Computed values

* LiSrH2F (P-3m1): r2SCAN, harmonic lowest zone-center optical phonon frequency from r2SCAN (imaginary modes shown as negative) 67 cm-1, largest vibrational wavenumber at the Brillouin-zone centre (r2SCAN, LO shift omitted) 1248 cm-1, lowest cell-doubling phonon frequency (r2SCAN, negative if imaginary) -40 cm-1, phonon ω_min (r2SCAN, negative if imaginary, else 0) -40 cm-1, highest phonon frequency calculated with r2SCAN 1248 cm-1
* KZnH3 (#221), at: R: r2SCAN, harmonic lowest zone-center optical phonon frequency from r2SCAN (imaginary modes shown as negative) 112 cm-1, largest vibrational wavenumber at the Brillouin-zone centre (r2SCAN, LO shift omitted) 1099 cm-1, lowest cell-doubling phonon frequency (r2SCAN, negative if imaginary) -850 cm-1, phonon ω_min (r2SCAN, negative if imaginary, else 0) -850 cm-1, highest phonon frequency calculated with r2SCAN 1239 cm-1, ω_min(R) (r²SCAN, negative if imaginary) -543 cm-1
* rock-salt YTe, at: X: r2SCAN+rVV10, harmonic lowest zone-center optical phonon frequency from r2SCAN (imaginary modes shown as negative) 174 cm-1, largest vibrational wavenumber at the Brillouin-zone centre (r2SCAN, LO shift omitted) 174 cm-1, lowest cell-doubling phonon frequency (r2SCAN, negative if imaginary) 10 cm-1, phonon ω_min (r2SCAN, negative if imaginary, else 0) 0 cm-1, highest phonon frequency calculated with r2SCAN 176 cm-1, mode-averaged phonon frequency ω_avg from the r2SCAN meta-GGA 110 cm-1
* Cu2HgSnTe4 (I-42m), element: Cu: r2SCAN, harmonic lowest zone-center optical phonon frequency from r2SCAN (imaginary modes shown as negative) 36 cm-1, largest vibrational wavenumber at the Brillouin-zone centre (r2SCAN, LO shift omitted) 187 cm-1, lowest cell-doubling phonon frequency (r2SCAN, negative if imaginary) 28 cm-1, phonon ω_min (r2SCAN, negative if imaginary, else 0) 0 cm-1, highest phonon frequency calculated with r2SCAN 189 cm-1, mode-averaged phonon frequency ω_avg from the r2SCAN meta-GGA 108 cm-1
* Li2O2 (#189): r2SCAN, harmonic lowest zone-center optical phonon frequency from r2SCAN (imaginary modes shown as negative) 107 cm-1, largest vibrational wavenumber at the Brillouin-zone centre (r2SCAN, LO shift omitted) 895 cm-1, lowest cell-doubling phonon frequency (r2SCAN, negative if imaginary) 87 cm-1, phonon ω_min (r2SCAN, negative if imaginary, else 0) 0 cm-1, highest phonon frequency calculated with r2SCAN 895 cm-1, mode-averaged phonon frequency ω_avg from the r2SCAN meta-GGA 400 cm-1; vs observed: Li2O2 (P63/mmc): highest zone-centre phonon 788 cm⁻¹ (powder, Raman)
* Ba2HfTe2Se2 (I4/mmm): r2SCAN+rVV10, harmonic lowest zone-center optical phonon frequency from r2SCAN (imaginary modes shown as negative) 49 cm-1, largest vibrational wavenumber at the Brillouin-zone centre (r2SCAN, LO shift omitted) 225 cm-1, lowest cell-doubling phonon frequency (r2SCAN, negative if imaginary) -15 cm-1, phonon ω_min (r2SCAN, negative if imaginary, else 0) -15 cm-1, highest phonon frequency calculated with r2SCAN 275 cm-1
* Li7NiMo2O10 (#2): harmonic phonons (r2SCAN, with PBEsol+U's Born charges) lowest zone-center optical phonon frequency from r2SCAN (imaginary modes shown as negative) 65 cm-1, largest vibrational wavenumber at the Brillouin-zone centre (r2SCAN, LO shift omitted) 815 cm-1, lowest cell-doubling phonon frequency (r2SCAN, negative if imaginary) 46 cm-1, phonon ω_min (r2SCAN, negative if imaginary, else 0) 0 cm-1, highest phonon frequency calculated with r2SCAN 836 cm-1, mode-averaged phonon frequency ω_avg from the r2SCAN meta-GGA 379 cm-1
* NaZn4P3 (#166): r2SCAN, harmonic lowest zone-center optical phonon frequency from r2SCAN (imaginary modes shown as negative) 47 cm-1, largest vibrational wavenumber at the Brillouin-zone centre (r2SCAN, LO shift omitted) 333 cm-1, lowest cell-doubling phonon frequency (r2SCAN, negative if imaginary) -19 cm-1, phonon ω_min (r2SCAN, negative if imaginary, else 0) -19 cm-1, highest phonon frequency calculated with r2SCAN 363 cm-1
* MgIrGe (#62), element: Ge: r2SCAN, harmonic lowest zone-center optical phonon frequency from r2SCAN (imaginary modes shown as negative) 68 cm-1, largest vibrational wavenumber at the Brillouin-zone centre (r2SCAN, LO shift omitted) 293 cm-1, lowest cell-doubling phonon frequency (r2SCAN, negative if imaginary) 39 cm-1, phonon ω_min (r2SCAN, negative if imaginary, else 0) 0 cm-1, highest phonon frequency calculated with r2SCAN 312 cm-1, mode-averaged phonon frequency ω_avg from the r2SCAN meta-GGA 177 cm-1
* Li2PbGeS4 (P4122): r2SCAN, harmonic lowest zone-center optical phonon frequency from r2SCAN (imaginary modes shown as negative) 40 cm-1, largest vibrational wavenumber at the Brillouin-zone centre (r2SCAN, LO shift omitted) 321 cm-1, lowest cell-doubling phonon frequency (r2SCAN, negative if imaginary) 15 cm-1, phonon ω_min (r2SCAN, negative if imaginary, else 0) 0 cm-1, highest phonon frequency calculated with r2SCAN 338 cm-1, mode-averaged phonon frequency ω_avg from the r2SCAN meta-GGA 181 cm-1
* CsCu2S2 (#139), element: Cu: r2SCAN, harmonic lowest zone-center optical phonon frequency from r2SCAN (imaginary modes shown as negative) 67 cm-1, largest vibrational wavenumber at the Brillouin-zone centre (r2SCAN, LO shift omitted) 291 cm-1, lowest cell-doubling phonon frequency (r2SCAN, negative if imaginary) 45 cm-1, phonon ω_min (r2SCAN, negative if imaginary, else 0) 0 cm-1, highest phonon frequency calculated with r2SCAN 291 cm-1, mode-averaged phonon frequency ω_avg from the r2SCAN meta-GGA 149 cm-1
* BaRu2Sb2 (#139), element: Sb: r2SCAN+rVV10, harmonic lowest zone-center optical phonon frequency from r2SCAN (imaginary modes shown as negative) 89 cm-1, largest vibrational wavenumber at the Brillouin-zone centre (r2SCAN, LO shift omitted) 246 cm-1, lowest cell-doubling phonon frequency (r2SCAN, negative if imaginary) 49 cm-1, phonon ω_min (r2SCAN, negative if imaginary, else 0) 0 cm-1, highest phonon frequency calculated with r2SCAN 246 cm-1, mode-averaged phonon frequency ω_avg from the r2SCAN meta-GGA 146 cm-1
* PdBi (#194): r2SCAN, harmonic lowest zone-center optical phonon frequency from r2SCAN (imaginary modes shown as negative) 86 cm-1, largest vibrational wavenumber at the Brillouin-zone centre (r2SCAN, LO shift omitted) 170 cm-1, lowest cell-doubling phonon frequency (r2SCAN, negative if imaginary) 42 cm-1, phonon ω_min (r2SCAN, negative if imaginary, else 0) 0 cm-1, highest phonon frequency calculated with r2SCAN 179 cm-1, mode-averaged phonon frequency ω_avg from the r2SCAN meta-GGA 93 cm-1
* LiCa2Pd2 (Immm), element: Li: r2SCAN, harmonic lowest zone-center optical phonon frequency from r2SCAN (imaginary modes shown as negative) 98 cm-1, largest vibrational wavenumber at the Brillouin-zone centre (r2SCAN, LO shift omitted) 386 cm-1, lowest cell-doubling phonon frequency (r2SCAN, negative if imaginary) 57 cm-1, phonon ω_min (r2SCAN, negative if imaginary, else 0) 0 cm-1, highest phonon frequency calculated with r2SCAN 394 cm-1, mode-averaged phonon frequency ω_avg from the r2SCAN meta-GGA 163 cm-1